## CdBeSe2 [I-42d], on the lattice of MgBeSe2
LDA results
calculated energy band gap: 1.87 eV

## cubic ZrTiMoPd [F-43m]
HISS results
electronic DOS in a window of about ±0.2 eV centered on the Fermi energy: 0.331 states/eV per atom
avg. Fermi velocity v_F: 4.545 10⁵ m/s

## Ag2Bi2SeTe3 [C2/m]
AM05 results
remark: doubtful: it includes the strain energy of another functional's geometry
E_f: -0.12 eV/atom

## trigonal Al3NPAs [P3m1], +1% biaxial strain in the (11-20) plane
PBEsol results
volume: 17.7 Å^3/atom

## tetragonal ordered GaAs0.25P0.25Sb0.5 [I-4], +1.5% uniaxial strain along [100], other dimensions held
PET-OMAD-S (machine-learned potential) results
remark: without LO-TO splitting
highest phonon wavenumber at q = 0 (without LO–TO splitting): 330 cm^-1

## Zr2TiSn [P4/mmm]
HSE12s results
electronic DOS in a window of about ±0.2 eV centered on the Fermi energy: 0.792 states/eV per atom
avg. Fermi velocity v_F: 3.021 10⁵ m/s

## trigonal Pb5ZnS6 [P-3m1]
HSE06 results
volume: 24.7 Å^3/atom

## rhombohedral NaYSeTe [R3m]
PBEsol results
CBM effective mass: 0.46 m_0

## monoclinic ordered Hf0.5Ti0.5SeTe [P2/m], +2% uniaxial strain along [010]
rVV10 results
wavenumber of the lowest-lying optical phonon at the Brillouin zone centre (negative if imaginary): -78.41 cm^-1

## tetragonal RhIn2 [I4/mcm]
SevenNet-0 (machine-learned potential) results
volume: 20.8 Å^3/atom

## cubic TiFeCoSi [F-43m], on the lattice of CrFeCoSi
BEEF-vdW results
calculated energy band gap: 0.00 eV

## monoclinic Cu2ZnGeSeS2Te [Cm]
GAM results
ΔH_mix relative to Cu2ZnGeS3Te (Cm) and Cu2ZnGeSe3Te (Cm): 10.05 meV per atom

## In2Al2SbAs3 [P-4m2], +1.5% uniaxial strain along [001]
HSE06 results
remark: without LO-TO splitting
highest phonon wavenumber at q = 0 (without LO–TO splitting): 359 cm^-1

## tetragonal LaY2In3 [P4/mmm]
PBEsol results
lattice parameter along the a axis: 3.749 Å
lattice constant c: 11.42 Å
volumetric mass density: 6.838 g/cm³
avg. NN distance r_NN: 3.234 Å

## YBiO4 [P2/c]
HSE06 results
remark: doubtful: this method may have relaxed the cell to another structure than the given one
calculated energy band gap: 2.52 eV

## trigonal CdGa2SnO6 [P-3m1]
SevenNet-l3i5+D3(BJ) (machine-learned potential) results
remark: without LO-TO splitting
highest phonon wavenumber at q = 0 (without LO–TO splitting): 730 cm^-1

## orthorhombic MnGa [Cmcm]
PBEsol+DMFT results
long-time d-shell moment in the paramagnet (maximum over sites): 3.133 Bohr magnetons
max. instantaneous d moment: 3.381 Bohr magnetons

## cubic MgZrRu4 [F-43m], +2% biaxial strain in the (001) plane
r2SCAN results
volumetric mass density: 8.916 g/cm³
avg. NN distance r_NN: 2.681 Å
shortest Mg–neighbor distance in the first coordination shell: 2.941 Å
maximum distance from Mg to its first-shell neighbors: 3.158 Å
lattice strain perpendicular to the (001) planes: -2.965 %

## BSF [P3m1]
LDA results
remark: doubtful: it includes the strain energy of another functional's geometry
E_f: -1.65 eV/atom

## Na2Hf2O5 [C2/m]
HSE06 results
calculated direct band gap: 5.076 eV

## ZrNi6Al [P4/mmm]
EAM (force field) results
compression modulus: 125 GPa

## RaAu2Br6 [Immm]
PBEsol results
electronic DOS in a window of about ±0.2 eV centered on the Fermi energy: 0.308 states/eV per atom
Hill-averaged shear modulus G_H: 7.91 GPa
Young's modulus E in the Hill approximation: 21.69 GPa
isotropic Poisson ratio (VRH): 0.370
longitudinal sound velocity v_l (polycrystalline): 2.420 km/s
transverse wave speed c_T in a polycrystalline solid: 1.098 km/s

## orthorhombic SrCa4Bi2O2 [Pmm2]
PBEsol results
volume: 24.5 Å^3/atom

## triclinic AlClBr2 [P1]
DD-RSH-CAM+SOC results
calculated direct band gap: 6.668 eV

## TaWCo4 [Cmmm]
PET-OMat-S (machine-learned potential) results
remark: doubtful: the cells may differ in a second way, such as a distortion that only some of them made, so their differences needn't come from the stated change; without LO-TO splitting
highest phonon wavenumber at q = 0 (without LO–TO splitting): 224 cm^-1

## Hg2Ga2Se3Te [R3m]
r²SCAN+D3(BJ) results
volume: 29.3 Å^3/atom

## rhombohedral ScLiGa2 [R-3m], on the lattice of ScCuGa2
HSE06 results
calculated energy band gap: 0.00 eV

## 4H-Ge, -1.6% uniaxial strain along [11-20]
HSE06 results
volume: 22.7 Å^3/atom
experiment: unstrained Ge (Fd-3m): volume 22.64 Å³/atom (298 K, diffraction)

## rhombohedral NbBSe [R-3m]
HSE06+D3(BJ) results
volume: 14.1 Å^3/atom

## orthorhombic PbO, -1% biaxial strain in the (100) plane
r²SCAN+rVV10 results
volume: 18.9 Å^3/atom
experiment: unstrained PbO (Pbcm): volume 19.08 Å³/atom (diffraction)

## ScAu5 [P-62m]
OFR2 results
volume: 17.5 Å^3/atom

## monoclinic CoGeSi [P21/m]
AM05 results
volume: 13.3 Å^3/atom